{"compound": "triclinic Ta2Sr2Rb3Cs2O8F3", "space_group": "P-1", "system": "start: r²SCAN", "method": "G₀W₀@r2SCAN", "least direct gap by G0W0 from r2SCAN [eV]": 6.23, "excess of the least direct gap over the band gap by G0W0 from r2SCAN [eV]": 0.00}
{"compound": "monoclinic antimony pentoxide (Sb2O5)", "space_group": "C2/c", "system": "start: r²SCAN", "method": "G₀W₀@r2SCAN", "least direct gap by G0W0 from r2SCAN [eV]": 3.41, "excess of the least direct gap over the band gap by G0W0 from r2SCAN [eV]": 0.02}
{"compound": "tetragonal BiCa2Cs2Sb", "space_group": "P4mm", "system": "start: r²SCAN", "method": "G₀W₀@r2SCAN", "least direct gap by G0W0 from r2SCAN [eV]": 2.53, "excess of the least direct gap over the band gap by G0W0 from r2SCAN [eV]": 0.09}
{"compound": "cubic BiNaTeS", "space_group": "F-43m", "system": "start: r²SCAN", "method": "G₀W₀@r2SCAN", "least direct gap by G0W0 from r2SCAN [eV]": 2.29, "excess of the least direct gap over the band gap by G0W0 from r2SCAN [eV]": 0.17}
{"compound": "corundum-type Mg4Ta2O9", "space_group": "P-3c1", "system": "start: r²SCAN", "method": "G₀W₀@r2SCAN", "least direct gap by G0W0 from r2SCAN [eV]": 6.94, "excess of the least direct gap over the band gap by G0W0 from r2SCAN [eV]": 0.00}
{"compound": "wurtzite beryllium selenide", "system": "start: r²SCAN", "method": "G₀W₀@r2SCAN", "least direct gap by G0W0 from r2SCAN [eV]": 5.72, "excess of the least direct gap over the band gap by G0W0 from r2SCAN [eV]": 0.89, "measured": "BeSe (zincblende, F-43m): smallest direct gap = 5.5 eV (direct gap at zone centre)"}
{"compound": "cubic Ag3Ge5P6", "space_group": "I-43m", "system": "start: r²SCAN", "method": "G₀W₀@r2SCAN", "least direct gap by G0W0 from r2SCAN [eV]": 0.92, "excess of the least direct gap over the band gap by G0W0 from r2SCAN [eV]": 0.03, "measured": "band gap = 0.76 eV (single crystal, p-type)"}
{"compound": "olivine-type Mg2SiS4", "space_group": "Pnma", "system": "start: r²SCAN", "method": "G₀W₀@r2SCAN", "least direct gap by G0W0 from r2SCAN [eV]": 4.93, "excess of the least direct gap over the band gap by G0W0 from r2SCAN [eV]": 0.00}
{"compound": "hexagonal lithium borocarbide (LiBC)", "space_group": "P6_3/mmc", "system": "start: r²SCAN", "method": "G₀W₀@r2SCAN", "least direct gap by G0W0 from r2SCAN [eV]": 2.06, "excess of the least direct gap over the band gap by G0W0 from r2SCAN [eV]": 0.34}
{"compound": "orthorhombic VTaO5", "space_group": "Pnma", "method": "G₀W₀@r2SCAN", "least direct gap by G0W0 from r2SCAN [eV]": 4.36, "excess of the least direct gap over the band gap by G0W0 from r2SCAN [eV]": 0.09}
{"compound": "orthorhombic AlIn2As3", "space_group": "Cmc2_1", "system": "start: r²SCAN", "method": "G₀W₀@r2SCAN", "least direct gap by G0W0 from r2SCAN [eV]": 1.39, "excess of the least direct gap over the band gap by G0W0 from r2SCAN [eV]": 0.00}
{"compound": "InS", "space_group": "Pnnm", "system": "start: r²SCAN", "method": "G₀W₀@r2SCAN", "least direct gap by G0W0 from r2SCAN [eV]": 2.71, "excess of the least direct gap over the band gap by G0W0 from r2SCAN [eV]": 0.28, "measured": "smallest direct gap = 2.58 eV (orthorhombic, single crystal, 10 K, optical absorption)"}
{"compound": "trigonal GeSi4H2", "space_group": "P-3m1", "system": "start: r²SCAN", "method": "G₀W₀@r2SCAN", "least direct gap by G0W0 from r2SCAN [eV]": 1.82, "excess of the least direct gap over the band gap by G0W0 from r2SCAN [eV]": 0.17}
{"compound": "trigonal dysprosium oxysulfide (Dy2O2S)", "space_group": "P-3m1", "method": "G₀W₀@r2SCAN", "remark": "4f levels left out", "least direct gap by G0W0 from r2SCAN [eV]": 4.93, "excess of the least direct gap over the band gap by G0W0 from r2SCAN [eV]": 0.10}
{"compound": "rhombohedral Ga2MgGeO6", "space_group": "R3", "system": "start: r²SCAN", "method": "G₀W₀@r2SCAN", "least direct gap by G0W0 from r2SCAN [eV]": 5.77, "excess of the least direct gap over the band gap by G0W0 from r2SCAN [eV]": 0.18}
{"compound": "ZrSiO4", "space_group": "I41/amd", "system": "start: r²SCAN", "method": "G₀W₀@r2SCAN", "least direct gap by G0W0 from r2SCAN [eV]": 7.59, "excess of the least direct gap over the band gap by G0W0 from r2SCAN [eV]": 0.28}
{"compound": "tetragonal AlLiGeSe4", "space_group": "I-4", "system": "start: r²SCAN", "method": "G₀W₀@r2SCAN", "least direct gap by G0W0 from r2SCAN [eV]": 3.72, "excess of the least direct gap over the band gap by G0W0 from r2SCAN [eV]": 0.34}
{"compound": "rhombohedral GaSiTe", "space_group": "R-3m", "system": "start: r²SCAN", "method": "G₀W₀@r2SCAN", "least direct gap by G0W0 from r2SCAN [eV]": 1.91, "excess of the least direct gap over the band gap by G0W0 from r2SCAN [eV]": 0.44}
{"compound": "orthorhombic GaLiCs2As2", "space_group": "Ibam", "system": "start: r²SCAN", "method": "G₀W₀@r2SCAN", "least direct gap by G0W0 from r2SCAN [eV]": 2.15, "excess of the least direct gap over the band gap by G0W0 from r2SCAN [eV]": 0.08}
{"compound": "orthorhombic Al2ZnP2S", "space_group": "Pmn2_1", "system": "start: r²SCAN", "method": "G₀W₀@r2SCAN", "least direct gap by G0W0 from r2SCAN [eV]": 3.01, "excess of the least direct gap over the band gap by G0W0 from r2SCAN [eV]": 0.02}
{"compound": "monoclinic CdMgCa3O5", "space_group": "Cm", "system": "start: r²SCAN", "method": "G₀W₀@r2SCAN", "least direct gap by G0W0 from r2SCAN [eV]": 5.16, "excess of the least direct gap over the band gap by G0W0 from r2SCAN [eV]": 0.52}
{"compound": "monoclinic ordered In0.2Al0.8As", "space_group": "P2_1", "system": "start: r²SCAN", "method": "G₀W₀@r2SCAN", "least direct gap by G0W0 from r2SCAN [eV]": 2.58, "excess of the least direct gap over the band gap by G0W0 from r2SCAN [eV]": 0.06}
{"compound": "monoclinic SrCaO4H2", "space_group": "P2/m", "system": "start: r²SCAN", "method": "G₀W₀@r2SCAN", "least direct gap by G0W0 from r2SCAN [eV]": 6.14, "excess of the least direct gap over the band gap by G0W0 from r2SCAN [eV]": 0.01}
{"compound": "CaBe2N2", "space_group": "P4/mbm", "system": "start: r²SCAN", "method": "G₀W₀@r2SCAN", "least direct gap by G0W0 from r2SCAN [eV]": 3.18, "excess of the least direct gap over the band gap by G0W0 from r2SCAN [eV]": 0.05}